DFT results

When Hf3PtS8 (space group P2/m) is calculated with SevenNet-l3i5+D3(BJ) (machine-learned potential), the frequency of the lowest Γ-point optical mode (negative values denote imaginary frequencies) is 32.82 1/cm.
We ran RPBE on NiTi2 (space group Fm-3m) and found that its frequency of the lowest Γ-point optical mode (negative values denote imaginary frequencies) is 216.2 1/cm.
We ran vdW-DF2 on cubic Mg2KRbF6 (space group Fm-3m, No. 225) and found that its frequency of the lowest Γ-point optical mode (negative values denote imaginary frequencies) is 100.7 1/cm.
When MgSiO3 (space group R3c) (+3% uniaxial strain along [0001], other dimensions held) is calculated with DFT-PBE, the frequency of the lowest Γ-point optical mode (negative values denote imaginary frequencies) is 269.7 1/cm, the average high-frequency dielectric constant is 3.421, the static refractive index n(0) averaged over directions is 1.849 and the linear birefringence (e-ray index minus o-ray index) is 0.032. As measured, unstrained MgSiO3 (Pbca) has an electronic permittivity of 2.69 (along b, 60 K, polarised infrared reflectance). As measured, unstrained MgSiO3 (clinoenstatite) has a refractive index of 1.66 (at 589 nm, single value). As measured, unstrained MgSiO3 (enstatite, Pbca) has a size of the birefringence of 0.009 (single crystal, at 589 nm, natural gem mineral).